First-principles data

Within SevenNet-0 (machine-learned potential), SnWO₅ (tin tungsten oxide) (Pmn2₁, orthorhombic) (-3% biaxial strain in the (001) plane, other dimensions held) (remark: doubtful) is found to have an energy relative to the unstrained structure of 37.10 meV atom⁻¹ and a half-trace of the in-plane stress tensor (compression negative) of -15.09 GPa.
Within PBE, Ru2RhNi (P3m1) is found to have a heat of formation of 0.0 eV atom⁻¹.
HfZrTi₂O₈ (hafnium zirconium titanium oxide) (Cmm2, orthorhombic) was studied in PBEsol, where its cell volume per atom equals 11 Å³/atom.
MgCdZn2O4 (Pm) (+4.5% shear strain between [100] and [010]) was studied in r2SCAN, where its mh* (harmonic average over directions) equals 0.714 m_0, its energy relative to the unstrained structure equals 2.472 meV atom⁻¹ and its shear stress equals 1.386 GPa.
Ge2 Pb1 Te3 (Immm, orthorhombic) was studied in MACE-MPA-0 (machine-learned potential), where its cell volume per atom equals 30 Å³/atom.
Within PBEsol, B1 Ga1 P2 (P-4m2, tetragonal) is found to have a cell volume per atom of 15 Å³/atom.
As2 B5 P3 (Imm2, orthorhombic) was studied in PBE0@PBE, where its computed bandgap equals 2.4 eV.
cubic boron monoarsenide (F-43m, cubic) was studied in PBE+D3, where its direction-averaged optical dielectric constant equals 9.851.
Within PBE, Al6ScInN8 (R-3m) (+2% biaxial strain in the (0001) plane, other dimensions held) is found to have an energy relative to the unstrained structure of 13.28 meV atom⁻¹ and a half-trace of the in-plane stress tensor (compression negative) of 11.08 GPa.
Within LDA, C1 Hf1 N4 Nb3 Zr1 (Imm2, orthorhombic) (-3% biaxial strain in the (001) plane, other dimensions held) is found to have a mean density of states in a window of roughly ±0.2 eV centred on EF of 0.378 states/eV per atom.
Within LDA, the Co-Pt-Pd compound Co₂PtPd (Pmmm, orthorhombic) (+1.5% biaxial strain in the (001) plane, other dimensions held) is found to have a mean density of states in a window of roughly ±0.2 eV centred on EF of 1.270 states/eV per atom, a ⟨vF⟩ of 2.907 10⁵ m/s, a spin polarization near EF of -69.39 % and a largest atomic spin magnetic moment of 1.813 Bohr magnetons.
Measurements on MnS (F-43m) at ambient pressure find a volume of 21.95 Å³/atom (diffraction). Within MACE-MPA-0 (machine-learned potential), manganese monosulfide (P4/nmm, tetragonal) (at 2 GPa) is found to have a cell volume per atom of 17 Å³/atom.
Within r2SCAN, In₅GaAs₆ (indium gallium arsenide) (Cm, monoclinic) (+1.2% biaxial strain in the (001) plane) is found to have a lattice constant a of 22.28 Å, a unit cell dimension b of 4.322 Å, a lattice parameter c of 7.361 Å, a calculated density of 5.404 g/cm³, an average distance from each atom to its closest neighbor of 2.592 Å and a minimum distance from In to its nearest neighbors of 2.624 Å.
titania (P3₁21, trigonal) (-0.75% uniaxial strain along [0001]) was studied in PBE, where its energy relative to the unstrained structure equals 0.167 meV atom⁻¹ and its uniaxial normal stress (compression negative) equals -0.334 GPa.
Within PBEsol, YSc₂In₃N₆ (yttrium scandium indium nitride) (P3m1, trigonal) (+2% biaxial strain in the (0001) plane) is found to have a lattice constant a of 3.361 Å, a lattice parameter c of 15.62 Å, a calculated density of 6.597 g/cm³, an average distance from each atom to its closest neighbor of 2.327 Å, a minimum distance from Sc to its nearest neighbors of 2.280 Å and a d_max from Sc to its first coordination shell of 2.315 Å.
Experimentally, BPS4 (alloy, Ibam) has a band gap of 3.3 eV (UV-vis-NIR spectroscopy). boron thiophosphate (I222, orthorhombic) was studied in HSE06@PBE, where its computed bandgap equals 2.9 eV.
the Nb-V-Mo compound NbV₄Mo (F-43m, cubic) was studied in PET-OMAD-S (machine-learned potential), where its bulk modulus B0 equals 188 GPa.
Within PET-MAD-S 1.6 (machine-learned potential), wurtzite zinc(II) sulfide (P6₃mc, hexagonal) (+2% biaxial strain in the (0001) plane, other dimensions held) is found to have a lowest q = 0 optical phonon frequency ν_opt (minus sign if imaginary) of 71.39 1/cm.
Within SevenNet-l3i5 (machine-learned potential), La₄FeCo₃Si₄ (lanthanum iron cobalt silicide) (I-42m, tetragonal) is found to have a shear modulus (VRH average) of 25.26 GPa, a VRH Young's modulus of 63.65 GPa, a stiffness matrix element C11 of 133.8 GPa, a stiffness matrix element C12 of 28.79 GPa, a stiffness matrix element C13 of 34.98 GPa and a stiffness matrix element C33 of 33.03 GPa.
La₃InB (lanthanum indium boride) (Pm-3m, cubic) was studied in PET-OMat-S (machine-learned potential), where its bulk modulus B0 equals 43 GPa.
Within r2SCAN, the Hf-Zr-Fe-Al compound HfZrFeAl (F-43m, cubic) is found to have a mean density of states in a window of roughly ±0.2 eV centred on EF of 1.304 states/eV per atom and a ⟨vF⟩ of 1.940 10⁵ m/s.
Pb2HfTiO6 (P4/mmm) was studied in PBE+rVV10L+U, where its CBM effective mass equals 0.28 m_0.
Within PBE, LaAlTa₂S₈ (lanthanum aluminum tantalum sulfide) (Cm, monoclinic) is found to have a cell volume per atom of 24 Å³/atom.
La₃Sc₂InN₆ (lanthanum scandium indium nitride) (P3m1, trigonal) was studied in PBE, where its calculated density equals 6.405 g/cm³, its average distance from each atom to its closest neighbor equals 2.414 Å, its lattice constant a equals 3.514 Å, its lattice parameter c equals 17.11 Å and its mean La-site bond distance (CN = 6) equals 2.576 Å.
Cs₂TlBiBr₆ (cesium thallium bismuth bromide) (Fm-3m, cubic) (-0.75% biaxial strain in the (001) plane) was studied in PBE, where its calculated density equals 4.405 g/cm³, its average distance from each atom to its closest neighbor equals 3.172 Å, its minimum distance from Bi to its nearest neighbors equals 2.867 Å, its d_max from Bi to its first coordination shell equals 2.880 Å and its strain perpendicular to the (001) plane equals 0.213 %.
AgCuCoGe (silver copper cobalt germanide) (F-43m, cubic) (at 10 GPa) was studied in PBEsol (remark: doubtful), where its net magnetization equals 0.1 μ_B/atom.
Within r2SCAN, tetragonal SrSnO3 (I4/mcm) (+3% biaxial strain in the (100) plane, other dimensions held) is found to have an average distance from each atom to its closest neighbor of 2.203 Å, a minimum distance from Sn to its nearest neighbors of 2.075 Å and a d_max from Sn to its first coordination shell of 2.122 Å.
Experimentally, YTaO4 (C2/c) at ambient pressure has a band gap of 5.0 eV (transmittance). yttrium orthotantalate (P-4m2, tetragonal) (at 7.5 GPa) was studied in GW (G₀W₀@PBE), where its computed direct band gap equals 4.203 eV.
CrN (I4/mmm) was studied in PBEsol, where its θD from the mean sound velocity equals 764.5 K.
Within PBE, Mg6CdZnO8 (C2/m) (+0.75% uniaxial strain along [100]) is found to have a cell volume per atom of 10 Å³/atom.
A sheet of Bi2Te2Se (+1.6% biaxial strain in its plane) was studied in PBEsol, where its lowest q = 0 optical phonon frequency ν_opt (minus sign if imaginary) equals 35.77 1/cm.
theta-TaN (P-6m2) (+3.6% uniaxial strain along [0001], other dimensions held) was studied in PET-OMat-S (machine-learned potential) (remark: without LO-TO splitting), where its ω_max(Γ) equals 469 1/cm.